First-principles data

Pb2SSe (R-3m), -1.5% uniaxial strain along [1-100] by PET-MAD-S 1.6 (machine-learned potential) (remark: without LO-TO splitting) => highest phonon wavenumber at q = 0 (without LO–TO splitting) 189 cm⁻¹
orthorhombic tungsten molybdenum silicide W₂MoSi₆ (C222, orthorhombic), biaxial ε_∥ = -0.5%, (001) plane by DFT-PBEsol (remark: without LO-TO splitting) => highest phonon wavenumber at q = 0 (without LO–TO splitting) 422 cm⁻¹
InTe (P63/mmc), -3.6% biaxial strain in the (0001) plane by PBE+D3 (remark: without LO-TO splitting) => highest phonon wavenumber at q = 0 (without LO–TO splitting) 215 cm⁻¹
monoclinic Al₂In₂SbAs₃ (Pm, monoclinic) by PET-OMat-S (machine-learned potential) (remark: without LO-TO splitting) => highest phonon wavenumber at q = 0 (without LO–TO splitting) 338 cm⁻¹
rock-salt HfC (Fm-3m), +1% biaxial strain in the (001) plane by DFT-PBE (remark: without LO-TO splitting) => highest phonon wavenumber at q = 0 (without LO–TO splitting) 438 cm⁻¹
ReO3-type tungsten(VI) oxide, biaxial ε_∥ = +0.5%, (001) plane by DFT-PBEsol (remark: without LO-TO splitting) => highest phonon wavenumber at q = 0 (without LO–TO splitting) 562 cm⁻¹
rhombohedral manganese metasilicate (R3̄, rhombohedral) by rigid-ion Morse (force field) (remark: without LO-TO splitting) => highest phonon wavenumber at q = 0 (without LO–TO splitting) 903 cm⁻¹
trigonal magnesium zinc sulfide MgZnS₂ (P3m1, trigonal) by DFT-PBE (remark: without LO-TO splitting) => highest phonon wavenumber at q = 0 (without LO–TO splitting) 352 cm⁻¹
rhombohedral Al₂GaB₂N₅ (R3m, rhombohedral) by PET-OMat-S (machine-learned potential) (remark: without LO-TO splitting) => highest phonon wavenumber at q = 0 (without LO–TO splitting) 1149 cm⁻¹
tetragonal indium gallium phosphide InGaP₂ (P4̄m2, tetragonal), using the InGaAs₂ cell parameters by DFT-PBE (remark: without LO-TO splitting) => highest phonon wavenumber at q = 0 (without LO–TO splitting) 279 cm⁻¹ [expt.: unstrained InGaP2 (alloy, F-43m): highest zone-centre phonon 372 cm⁻¹ (infrared transmission)]
rutile titania (P4₂/mnm, tetragonal), biaxial ε_∥ = +1.5%, (100) plane by DFT-r2SCAN (remark: without LO-TO splitting) => highest phonon wavenumber at q = 0 (without LO–TO splitting) 799 cm⁻¹ [expt.: unstrained TiO2 (P42/mnm): highest zone-centre phonon 828 cm⁻¹ (300 K, polarised Raman)]
tetragonal Pt₂NCl (P4̄m2, tetragonal), biaxial ε_∥ = -0.8%, (001) plane by DFT-PBEsol (remark: without LO-TO splitting) => highest phonon wavenumber at q = 0 (without LO–TO splitting) 742 cm⁻¹
tetragonal hafnium molybdenum niobium nitride HfMo₂Nb₂N₅ (I4mm, tetragonal) by SevenNet-l3i5 (machine-learned potential) (remark: without LO-TO splitting) => highest phonon wavenumber at q = 0 (without LO–TO splitting) 611 cm⁻¹
tetragonal Ti-Ru-Al compound TiRu₂Al (P4/mmm, tetragonal), uniaxial [001] strain of +3% by SevenNet-0 (machine-learned potential) (remark: without LO-TO splitting) => highest phonon wavenumber at q = 0 (without LO–TO splitting) 324 cm⁻¹
tetragonal SnSiC₂ (P4̄m2, tetragonal) by DFT-PBE (remark: without LO-TO splitting) => highest phonon wavenumber at q = 0 (without LO–TO splitting) 690 cm⁻¹
alpha-quartz silicon dioxide, uniaxial [11̄00] strain of -1.5% by DFT-PBEsol (remark: without LO-TO splitting) => highest phonon wavenumber at q = 0 (without LO–TO splitting) 1140 cm⁻¹ [expt.: unstrained SiO2 (P3221): highest zone-centre phonon 1157 cm⁻¹ (1.5 K, infrared reflectivity fit)]